Calculated properties

SnSi11 (space group Cm) by GFN1-xTB (tight binding) (remark: doubtful: the gap is so narrow that the bands may be inverted) → orientationally averaged effective hole mass (harmonic average) 0.413 m_e
Ti2S3Se, sheet, +2% uniaxial strain along a shortest lattice vector, other dimensions held by revPBE → conduction band minimum below the vacuum level 5.72 eV
hexagonal La2O2S (space group P-3m1), -1.2% biaxial strain in the (10-10) plane by PBE → calculated lowest direct bandgap 3.321 eV
trigonal Mo3 S3 Se5 W1 (space group P3m1, no. 156), +1.6% biaxial strain in the (0001) plane by rev-vdW-DF2 (remark: doubtful: the gap is so narrow that the bands may be inverted) → orientationally averaged effective hole mass (harmonic average) 0.815 m_e
InSb (space group Pmmn) by PBE → longest center-to-vertex distance in the Sb coordination polyhedron 3.295 Å
orthorhombic KNbO₃ (potassium niobium oxide) (space group Amm2, no. 38), +1.5% shear strain between [001] and [010] by PBE → energy difference ΔE with respect to the unstrained lattice 0.124 meV atom⁻¹, τ_shear 0.197 GPa
β′-NbRu by r2SCAN → bulk elastic modulus 251 GPa
FeCoNi (space group P3m1) by PBEsol → V/N 10.6 Å³/atom
hexagonal RbVCl₃ (rubidium vanadium chloride) (space group P6₃/mmc, no. 194), +0.75% biaxial strain in the (0001) plane by PBE → lowest optical-branch frequency at the BZ center (negative for an imaginary mode) 18.01 cm^-1
tetragonal ordered Hf₀.₅Zr₀.₅O₂ (space group P4̄m2, no. 115), +2.4% uniaxial strain along [001] by PBEsol → lowest optical-branch frequency at the BZ center (negative for an imaginary mode) 78.85 cm^-1, orientationally averaged electronic relative permittivity ε_r,∞ 5.311
Mg2CuZnO4 (space group P4mm) by SevenNet-l3i5 (machine-learned potential) (remark: without LO-TO splitting) → highest-frequency Γ mode without LO–TO splitting 519 cm^-1
orthorhombic TiVMn₂B₂ (titanium vanadium manganese boride) (space group Fmm2, no. 42) by PBEsol → longest center-to-vertex distance in the V coordination polyhedron 2.797 Å
monoclinic GaAl₂N₃ (gallium aluminum nitride) (space group Cm, no. 8), Cm order with 50% unlike pairs by PET-OMAD-S (machine-learned potential) → V/N 10.8 Å³/atom
3R-MoS₂ by rev-vdW-DF2 → V/N 17.8 Å³/atom; vs experiment: volume 17.68 Å³/atom (diffraction)
tetragonal intermetallic TaVCo₂ (space group P4/mmm, no. 123) by PBEsol → magnetic moment 0.17 μB/atom
perovskite SmNiO₃ (space group Pnma, no. 62) by PBE+U → lattice parameter a 5.577 Å, cell length b 7.637 Å, unit-cell edge length c 5.334 Å; vs experiment: a = 3.796 Å (perovskite, 298 K, mean pseudocubic parameter, unstrained, on the paper's own axes)
trigonal ordered Sn₀.₂₅Ge₀.₇₅ (space group P3m1, no. 156), +4.5% shear strain between [1-100] and [11-20] by LDA → lowest optical-branch frequency at the BZ center (negative for an imaginary mode) 41.02 cm^-1
monoclinic Hf1 Pt1 S2 Se2 (space group Pm, no. 6), +3% shear strain between [010] and [100] by GW (G₀W₀@PBE) → calculated lowest direct bandgap 1.393 eV
orthorhombic In1 Li1 O1 Te1 (space group Pmm2, no. 25), -2.25% biaxial strain in the (001) plane by PBE (remark: doubtful) → energy difference ΔE with respect to the unstrained lattice 3.376 meV atom⁻¹
orthorhombic TiNbSi₂ (titanium niobium silicide) (space group Cmmm, no. 65), +2.4% biaxial strain in the (001) plane, other dimensions held by WC → N(E) within ~0.2 eV of E_F 0.538 states/eV per atom
tetragonal Sc₂AgCuCl₈ (scandium silver copper chloride) (space group P4̄, no. 81) by PBEsol → calculated band gap 2.20 eV
BaCaRu2O6 (space group Imm2), on the lattice of BaSrRu2O6 by PBE → N(E) within ~0.2 eV of E_F 0.379 states/eV per atom, degree of spin polarisation around E_F -65.26 %, largest on-site spin moment 1.378 μ_B
tetragonal Al1 In2 N1 Sb2 (space group I4̄m2, no. 119) by PBEsol → lattice parameter a 4.121 Å, unit-cell edge length c 17.96 Å, ρ 5.598 g/cc, average nearest-neighbour interatomic distance 2.450 Å, shortest bond length from Al to its first coordination sphere 2.616 Å, longest center-to-vertex distance in the Al coordination polyhedron 2.616 Å
rhombohedral TiFeI₆ (titanium iron iodide) (space group R3, no. 146) by LDA+U (remark: doubtful) → electron band mass 0.88 m_e
InSn5 (space group F222) by PBE → lattice parameter a 3.227 Å, cell length b 8.359 Å, unit-cell edge length c 25.22 Å, ρ 6.917 g/cc, average nearest-neighbour interatomic distance 3.062 Å, shortest bond length from In to its first coordination sphere 3.080 Å
PdSe (space group P63/mmc) by PBEsol → average Fermi velocity 4.685 10⁵ m/s
cubic AlP (aluminum phosphide) (space group Pa3̄, no. 205) by PBEsol → bulk elastic modulus 86 GPa; vs experiment: AlP (F-43m): bulk modulus 95 GPa
fcc Cu by r2SCAN → single-crystal elastic constant C44 91.42 GPa; vs experiment: C44 75.7 GPa (single crystal, 298 K)
Ba2SrHf3O9 (space group P4/mmm) by PBE+rVV10L → calculated lowest direct bandgap 3.847 eV
HfNbCN (space group R3m) by WC → N(E) within ~0.2 eV of E_F 0.337 states/eV per atom, average Fermi velocity 6.661 10⁵ m/s
beta-H₂CoO₂, -0.8% biaxial strain in the (0001) plane by rev-vdW-DF2 (remark: doubtful: the average over energy may be far from the value at the Fermi level itself, and can even change the other way) → N(E) within ~0.2 eV of E_F 0.876 states/eV per atom
trigonal YAlInN₃ (yttrium aluminum indium nitride) (space group P3m1, no. 156) by MACE-MPA-0 (machine-learned potential) → E_f -0.74 eV atom⁻¹